Q: What does revTPSS give for FePdP [P4/nmm, No. 129]?
A: The net spin moment is 0.27 μB per atom.

Task: estimate the SevenNet-l3i5 (machine-learned potential) result for La3Cu4Al4 [I-43m].
Answer: G_H 22.35 GPa, Hill Young's modulus E_H 60.70 GPa, elastic stiffness c11 99.98 GPa, elastic stiffness c12 56.68 GPa, elastic stiffness c44 22.83 GPa and Hill-averaged Poisson ratio 0.358

Q: What does GGA-PBEsol give for Ba2BiBr [R-3m]?
A: The elastic stiffness c33 is 22.59 GPa, the elastic stiffness c44 is 16.77 GPa, the Hill-averaged Poisson ratio is 0.262, the longitudinal wave speed c_L in a polycrystal is 2.600 km/s, the aggregate shear-wave velocity V_S is 1.477 km/s and the Debye temperature Θ_D from the average sound velocity is 141.6 K.

Q: What does rev-vdW-DF2 give for SbS2 [C2/m]?
A: The theoretical minimum direct band gap is 0.641 eV.

Task: estimate the r²SCAN result for Ca₂MgRu₂ [Immm, No. 71].
Answer: lowest optical-branch frequency at the BZ center (negative for an imaginary mode) 88.87 cm⁻¹

Task: estimate the GGA-PBEsol result for CsCl-type TiAu (at 5 gigapascals).
Answer: N(E) within ~0.2 eV of E_F 1.481 states/eV per atom, average Fermi velocity 2.827 10⁵ m/s, spin polarisation in the vicinity of the Fermi level 20.27 % and maximum atom-resolved spin moment 0.383 μB
In the lab, TiAu (Pmma) shows an ordered moment of 0.15 μB (for Ti, at 2 K, by neutron diffraction, on a polycrystal).

Q: What does optPBE-vdW give for Ru₂CuAl [P4/mmm, No. 123]?
A: The compression modulus is 203 GPa.

Q: What does rVV10 give for C10H24N2NiO6 [C2] (at 1 GPa)?
A: The net spin moment is 0.05 μB per atom.

Q: What does PET-OMat-S (machine-learned potential) give for MgIrRhAl [F-43m, No. 216]?
A: The longitudinal wave speed c_L in a polycrystal is 5.416 km/s, the aggregate shear-wave velocity V_S is 3.061 km/s and the Debye temperature Θ_D from the average sound velocity is 418.4 K.

Q: What does DFT-LDA give for Al₄Te₂SeS [R3m, No. 160]?
A: The formation energy per atom is -0.51 eV/atom.

Task: estimate the PET-OMat-S (machine-learned potential) result for CuCoGe [P-62m, No. 189].
Answer: formation energy per atom -0.05 eV/atom

Task: estimate the PET-OMat-S (machine-learned potential) result for CrGe₂ [P6₂22, No. 180].
Answer: mean atomic volume 14.1 Å^3/atom